Calculated properties

DFT-PBEsol run on Al3Cu2Ir (space group P-3m1, No. 164) finished: formation energy per atom = -0.48 eV atom⁻¹
DFT-HSE06 run on BeCd3Te3S (space group Cm), on the lattice of BeZn3Te3S finished: calculated VBM–CBM gap = 2.16 eV
DFT-PBEsol run on Ru6WTa (space group P4/mmm, No. 123) finished: formation energy per atom = -0.10 eV atom⁻¹
DFT-HSE06 run on MgYAg2 (space group Fm-3m) finished: mean density of states in a window of roughly ±0.2 eV centred on E_F = 0.663 states/eV per atom, average Fermi velocity = 6.033 10⁵ m/s
DFT-r2SCAN run on ordered LuTa0.5Nb0.5Se4 (space group C2, No. 5) finished: formation energy per atom = -1.23 eV atom⁻¹
HISS run on ordered Fe3Al0.5Ga0.5Si2 (space group I4/mmm, No. 139) finished: volume per atom = 10.2 Å³/atom
DFT-PBEsol run on MoBr3 (molybdenum tribromide) (space group R-3c, No. 167) (remark: not the ground state; doubtful: two programs disagree under PBEsol) finished: formation energy per atom = -0.54 eV atom⁻¹ [experiment: MoBr3 (phase not stated): formation enthalpy = -284 kJ/mol (298 K)]
DFT (LDA) run on 2H-indium arsenide, +1% axial strain in the [11-20] direction finished: min. optical phonon freq. at Γ (imag. as negative) = 38.78 cm-1
PET-OMat-S+D3(BJ) (machine-learned potential) run on LiAlC (space group F-43m) finished: min. optical phonon freq. at Γ (imag. as negative) = 538.2 cm-1
PET-OMat-S (machine-learned potential) run on GeSi2 (space group P-3m1, No. 164), biaxially strained by -1.5% in the (0001) plane finished: average lattice thermal conductivity at 300 K = 67.22 W/mK, κ_ph(300 K) perpendicular to the c axis = 74.68 W/mK, c-axis lattice thermal conductivity at 300 K = 52.29 W/mK, lattice thermal conductivity (κ_xx + κ_yy + κ_zz)/3 at 300 K with one isotope per element = 77.47 W/mK
PET-MAD-S 1.6+D3(BJ) (machine-learned potential) run on SnCuLa3Se7 (space group P63, No. 173), -3% axial strain in the [11-20] direction (remark: doubtful) finished: volume per atom = 25.7 Å³/atom
DFT-HSE06 run on NiPdSi2 (space group Cm, No. 8) finished: mean density of states in a window of roughly ±0.2 eV centred on E_F = 0.343 states/eV per atom, average Fermi velocity = 7.016 10⁵ m/s
DFT-r2SCAN run on Pd5Ti3 (space group P4/mmm, No. 123), biaxially strained by +3% in the (001) plane (remark: without LO-TO splitting) finished: highest Γ-point phonon frequency = 257 cm-1
PET-OMAD-S (machine-learned potential) run on Al3PtLa (space group I4mm, No. 107) finished: bulk modulus K = 89 GPa
DFT-HSE06 run on Ni2RuW (space group I-4m2, No. 119) finished: mean density of states in a window of roughly ±0.2 eV centred on E_F = 0.480 states/eV per atom, average Fermi velocity = 4.842 10⁵ m/s
DFT-r2SCAN run on NaLuO2 (space group P63/mmc), at 6 GPa finished: min. optical phonon freq. at Γ (imag. as negative) = 41.82 cm-1, mean clamped-ion dielectric constant = 3.459, long-wavelength index of refraction (isotropic average) = 1.860, optical anisotropy Δn (n_e − n_o) = -0.236
DFT (LDA) run on ordered In0.5Ga0.25Al0.25As (space group I-4, No. 82) (remark: doubtful: it includes the strain energy of another functional's geometry) finished: formation energy per atom = -0.29 eV atom⁻¹
DFT-HSE06 run on K3RbCs2TeS2Se3 (space group P1, No. 1) finished: density ρ = 3.112 g/cm³, mean nearest-neighbor separation = 2.894 Å, lattice constant a = 8.331 Å, unit-cell parameter b = 8.341 Å, unit cell dimension c = 8.391 Å, average distance from Rb to its 12 nearest neighbors = 4.067 Å
DFT-PBEsol run on Al2Ir (space group C2/m), on the lattice of Al2Cu finished: calculated VBM–CBM gap = 0.00 eV
DFT-HSE06 run on HfY2MgO6 (space group R-3, No. 148), lattice parameters set to MgLa2HfO6 values finished: calculated minimum direct band gap = 5.746 eV
DFT-r2SCAN run on ordered SnPbS1.5Se0.5 (space group Cm, No. 8) (remark: doubtful) finished: orientationally averaged effective hole mass (harmonic average) = 0.230 m_0
RS-DDH run on ε-indium monoselenide (space group P-6m2, No. 187), +0.5% axial strain in the [11-20] direction finished: calculated VBM–CBM gap = 1.17 eV [experiment: unstrained InSe (P-6m2): band gap = 1.31 eV (4 K, near-band-edge photoluminescence peak)]
WC run on Ag2CuIn (space group Imm2) finished: calculated VBM–CBM gap = 0.00 eV
DFT-PBEsol run on Zn2NiCoZr2Sc2 (space group I4mm, No. 107), P = 2 GPa finished: calculated VBM–CBM gap = 0.00 eV
OFR2 run on Pd3Si (space group Pm-3m) finished: formation energy per atom = -0.39 eV atom⁻¹ [experiment: Pd3Si (Pnma): formation enthalpy = -253 kJ/mol (298 K)]
MACE-MPA-0 (machine-learned potential) run on TiMoSiC3 (space group P3m1, No. 156) finished: volume per atom = 12.0 Å³/atom
DFT-HSE06 run on ordered BeSiP1.5Sb0.5 (space group C2, No. 5) finished: electron band mass = 0.28 m_0
DFT-PBEsol run on KMgN3O6 (space group R3) finished: modulus of rigidity (Hill average) = 15.13 GPa, Hill Young's modulus E_H = 39.68 GPa, elastic constant C11 = 52.09 GPa, elastic constant C12 = 27.71 GPa, elastic constant C13 = 24.71 GPa
DFT-r2SCAN run on Co4Ni4AsP3 (space group I4mm) finished: volume per atom = 11.3 Å³/atom
DFT-HSE06 run on AlZnSbSe (space group R3m, No. 160) finished: lattice constant a = 4.232 Å, unit cell dimension c = 20.43 Å, density ρ = 4.607 g/cm³, mean nearest-neighbor separation = 2.518 Å, average distance from Sb to its 4 nearest neighbors = 2.615 Å
DFT (LDA) run on CuIr2Hf (space group I4/mmm, No. 139) finished: formation energy per atom = -0.52 eV atom⁻¹
DFT-PBEsol run on FeV3Ta2 (space group R-3m, No. 166) finished: elastic constant C33 = 360.2 GPa, elastic constant C44 = 98.71 GPa, ν (Hill average) = 0.324, speed of sound (longitudinal, polycrystalline) = 5.614 km s⁻¹, transverse acoustic velocity v_T in polycrystalline form = 2.867 km s⁻¹, θ_D^el = 396.3 K